Calculated properties

Compound & Symmetry & Case & Method & Remark & Result & lab value \\
\hline
rock-salt PbTe & Fm-3m & - & r2SCAN+D4 & without LO-TO splitting & highest-frequency Γ mode without LO–TO splitting 27 cm⁻¹ & highest zone-centre phonon = 31.7 cm⁻¹ (a transverse optical mode, at 300 K) \\
LiCa3OsO6 & R-3c & - & PBE+D3 & - & length of lattice vector a 9.236 Å; unit cell dimension c 10.711 Å & a = 9.274, c = 10.78 Å (290 K, diffraction) \\
uvarovite garnet Ca$_{3}$Cr$_{2}$Si$_{3}$O$_{12}$ & - & - & AM05 & - & Cr spin magnetic moment m$_{s}$ 2.38 μB & - \\
AlB2-type YB$_{2}$ & P6/mmm & - & r2SCAN0 & - & length of lattice vector a 3.294 Å; unit cell dimension c 3.851 Å & a = 3.298, c = 3.843 Å (hexagonal) \\
fluorite EuF$_{2}$ & - & - & revPBE+D3 & - & formation energy per atom -3.74 eV per atom & formation enthalpy = -1188 kJ/mol, or -4.105 eV/atom (298 K, Knudsen effusion with gas dissociation energy) \\
L21 Ni$_{2}$MnGa & - & - & r2SCAN+D4 & - & Ni spin magnetic moment m$_{s}$ 0.55 μB; Mn spin magnetic moment m$_{s}$ 3.63 μB & ordered moment = 0.24 μB (L2_1, for Ni, extrapolated to 0 K, polarised neutron scattering), ordered moment = 2.74 μB (L2_1, for Mn, extrapolated to 0 K, polarised neutron scattering) \\
Ru$_{2}$TiSi & Fm-3m & - & r2SCAN0 & - & atomic volume 12.9 Å³ per atom & - \\
bromargyrite (AgBr) & - & - & vdW-DF2 & without LO-TO splitting & highest-frequency Γ mode without LO–TO splitting 68 cm⁻¹ & highest zone-centre phonon = 85 cm⁻¹ (25 K, far-infrared reflection) \\
LaOs$_{4}$Sb$_{12}$ & Im-3 & - & r2SCAN+D3 & - & atomic volume 23.8 Å³ per atom & - \\
cubic perovskite KZnF$_{3}$ & - & - & revPBE+D3 & - & atomic volume 14.1 Å³ per atom & volume = 13.29 Å³/atom (diffraction) \\
Ba$_{4}$Ru$_{3}$O$_{10}$ & Cmce & - & BEEF-vdW & - & Ru spin magnetic moment m$_{s}$ 0.94 μB & ordered moment = 1 μB (for Ru, roughly, the largest, on the Ru at the trimers' ends) \\
Cs3Nb2AsSe11 & Cc & on the r2SCAN+rVV10 structure & B3LYP & - & computed electronic band gap 2.33 eV & - \\
NbFeSb & F-43m & - & vdW-DF3-opt2 & - & Nb spin magnetic moment m$_{s}$ 0.00 μB; Fe spin magnetic moment m$_{s}$ 0.00 μB & - \\
pyrite-type MnS$_{2}$ & - & - & HSE & - & elastic stiffness c33 118 GPa; elastic stiffness c44 35.4 GPa; elastic stiffness c66 35.4 GPa & - \\
tetragonal spinel Mn$_{3}$O$_{4}$ & - & - & PBE+D3 & D3 may have made this false; the highest of several in any direction & longitudinal-optical (LO) phonon frequency at the Brillouin zone center 618 cm⁻¹ & - \\
chalcopyrite AgGaSe2 & I-42d & on the r2SCAN structure & DD-RSH-CAM with spin-orbit coupling & - & computed minimum direct band gap 1.79 eV & band gap = 1.83 eV \\
pyrochlore La$_{2}$Hf$_{2}$O$_{7}$ & - & - & r2SCANh & the highest of several & longitudinal-optical (LO) phonon frequency at the Brillouin zone center 657 cm⁻¹ & - \\
dolomite CaMg(CO$_{3}$)$_{2}$ & R-3 & - & LDA & - & optical permittivity ε$_{opt}$ 2.87 & - \\
jamesonite (Pb$_{4}$FeSb$_{6}$S$_{14}$) & - & - & revPBE+D3 & D3 may have made this false & length of lattice vector a 3.937 Å; b lattice parameter 18.707 Å; unit cell dimension c 15.500 Å; interaxial angle β 91.82 ° & - \\
rock-salt BaO & Fm-3m & on the r2SCAN structure & r2SCAN with spin-orbit coupling, by independent particles and with the shift to HSE06's gap, at 589 nm & - & refractive index n 1.97; birefringence Δn 0.000 & refractive index = 1.98 (rock-salt, at 589 nm) \\
BN & F-43m & - & B3LYP & - & atomic volume 5.9 Å³ per atom & volume = 5.91 Å³/atom (diffraction) \\
InSb2S4Cl & C2/m & - & revPBE+D3 & - & length of lattice vector a 19.465 Å; b lattice parameter 3.836 Å; unit cell dimension c 11.217 Å; interaxial angle β 117.67 ° & a = 19.877, b = 3.852, c = 11.484 Å (293 K, X-ray diffraction, on the paper's own axes) \\
DyFeO$_{3}$ orthoferrite & - & on the r2SCAN structure & HSE & on the structure from r²SCAN, of the electrons alone, at long wavelengths & refractive index n 2.23; birefringence Δn 0.0512 & size of the birefringence = 0.034 (orthorhombic perovskite, at 633 nm) \\
filled skutterudite LaRu$_{4}$Sb$_{12}$ & - & - & r2SCAN0 & - & elastic stiffness c33 236 GPa; elastic stiffness c44 46.8 GPa; elastic stiffness c66 46.8 GPa & - \\